First-principles data

Q: What does RPBE give for delta-AuSn (face: (1 0 1)) (remark: on (10−11))?
A: The zero-charge potential calculated with the RPBE functional is -0.44 V and the double-layer capacitance (RPBE) is 16.3 μF/cm².

Q: What does a search for surface states (r2SCAN) give for CaTaO2N (Pmc2_1)?
A: The calculated extent of unoccupied surface states into the band gap is 0.00 eV, the calculated in-gap extent of occupied surface states above the bulk VBM is 0.00 eV and the calculated total in-gap energy width of surface states is 0.00 eV.

Q: What does r2SCAN give for the barium tungsten nitride Ba2W2N5 (P2_1/c)?
A: The modulus of rigidity (G) is 30 GPa and the E is 77 GPa.

Q: What does the study of adsorption in HSE06 (starting from r2SCAN's structures) give for the (103) facet of lanthanum niobium nitride La3Nb2N6 (I4/mmm)?
A: The ΔE_H* (HSE06) is -1.07 eV, the ΔE_Cl* (HSE06) is -3.44 eV and the E_ads(H) − E_ads(Cl) (HSE06) is 2.38 eV.

Q: What does r2SCAN give for NiIr3Sb8 (P2/m)?
A: The modulus of rigidity (G) is 54 GPa and the E is 141 GPa.

Task: estimate the r2SCAN result for the (0001) surface of Ba2Ni2Zn (R-3m).
Answer: workfunction 2.5 eV

Task: estimate the r2SCAN result for the scandium titanium arsenide ScTi3As2 (I4mm).
Answer: volume per atom 17 Å^3/atom

Q: What does r2SCAN give for the silver thallium telluride Ag6TlTe2 (P4/mmm)?
A: The formation energy from the elements is -0.1 eV atom⁻¹.

Task: estimate the r2SCAN result for the scandium uranium nitride ScU4N5 (R-3m).
Answer: volume per atom 14 Å^3/atom

Q: What does r2SCAN give for the hafnium ruthenium boride HfRuB2 (Pnma)?
A: The K_0 is 255 GPa.

Task: estimate the r2SCAN result for half-Heusler HfCoSb (F-43m) (ISPIN = 1).
Answer: calculated bandgap 1.3 eV

Q: What does rev-vdW-DF2 give for InSbS4 (P2/m)?
A: The net spin moment is 0.0 μB/atom.

Task: estimate the r2SCAN result for the (111) surface of Sc4As3 (I-43d).
Answer: E_surf 1.3 J/m2

Q: What does PBEsol give for the (101) surface of W2C (Pbcn)?
A: The E_surf is 3.2 J/m2.

Task: estimate the the study of a defect (r2SCAN, against HSE06's band edges) result for Na at the Mg position in bismuth magnesium oxide Bi2MgO5 (Pbca).
Answer: defect formation energy for a midgap Fermi level, minimized over the allowed atomic chemical potentials 1.08 eV

Q: What does r2SCAN give for the yttrium copper oxide YCu6O8 (Fm-3m)?
A: The volume per atom is 13 Å^3/atom.

Task: estimate the the study of a defect (r2SCAN, against HSE06's band edges) result for Zr at the Ta position in tantalum vanadium oxide Ta9VO25 (I-4).
Answer: formation energy of the dopant with the Fermi level at midgap 0.85 eV

Q: What does r2SCAN give for the thorium hafnium nitride ThHfN2 (R-3m)?
A: The calculated bandgap is 0.0 eV.

Task: estimate the HSE06 result for stannite-type Cu2ZnSiTe4.
Answer: N_v*K* for holes (HSE06) 1.1, m_h* in the lightest direction (HSE06) 0.39 m_e, largest principal hole effective mass (HSE06) 0.41 m_e, smallest HSE06 direct gap between the top two valence bands near the band edge 0.04 eV, assured HSE06 complexity factor for holes 1.1 and assured HSE06 hole DOS effective mass 0.42 m_e

Q: What does r2SCAN give for LaNiGa intermetallic (P2_1/c)?
A: The calculated bandgap is 0.0 eV.

Task: estimate the r2SCAN+rVV10 result for the neutral O vacancy in dehydroxylated pyrophyllite (Al2Si4O11) (P-1) (oxygen chemical potential at its upper limit).
Answer: E_f 5.9 eV

Task: estimate the r2SCAN0 result for the barium calcium hafnium oxide Ba15CaHf16O48 (Cm).
Answer: calculated bandgap 6.4 eV

Task: estimate the r2SCAN result for interstitial Mg in strontium zinc oxide SrZnO2 (Pnma).
Answer: net spin moment change of the simulation cell after inserting one magnesium atom 0.00 μB

Q: What does r2SCAN+rVV10 give for the indium niobium oxide InNb3O9 (P2_1)?
A: The K_0 is 120 GPa.

Task: estimate the r2SCAN+rVV10 result for Sc2AsTe (R-3m).
Answer: formation energy from the elements -1.5 eV atom⁻¹

Q: What does r2SCAN give for Mg2GeSiN4 (Pmn2_1)?
A: The K_0 is 174 GPa.

Q: What does r2SCAN give for AgCu4Hg8Ga3S16 (I-4)?
A: The K_0 is 67 GPa.

Q: What does r2SCAN give for La2Si3O9 (P63/m)?
A: The density ρ is 4.15 g cm⁻³, the energy above the convex hull of competing phases is 43 meV/atom and the atomisation energy per atom is 6.73 eV atom⁻¹.

Task: estimate the r2SCAN+rVV10 result for zircon-type PrVO4.
Answer: volume per atom 15 Å^3/atom

Q: What does r2SCAN+rVV10 give for AgCuZrTe3 (C2/m)?
A: The formation energy E_f of the most favorable swap defect between two different elements is 0.31 eV.

Q: What does QSGW with the vertex give for ilmenite-type ZnSnO3?
A: The quasiparticle band gap from QSGW including vertex corrections is 4.61 eV and the minimum vertical gap E_g,dir at the vertex-corrected QSGW level is 4.70 eV.
Measurements on ZnSnO3 (R-3) find a band gap of 3.7 eV (powder, optical absorption) and an optical gap of 3.7 eV (at an unstated temperature, by optical absorption).

Q: What does r2SCAN give for the (211) facet of Bi4Si3O12 (I-43d)?
A: The E_surf is 1.0 J/m2.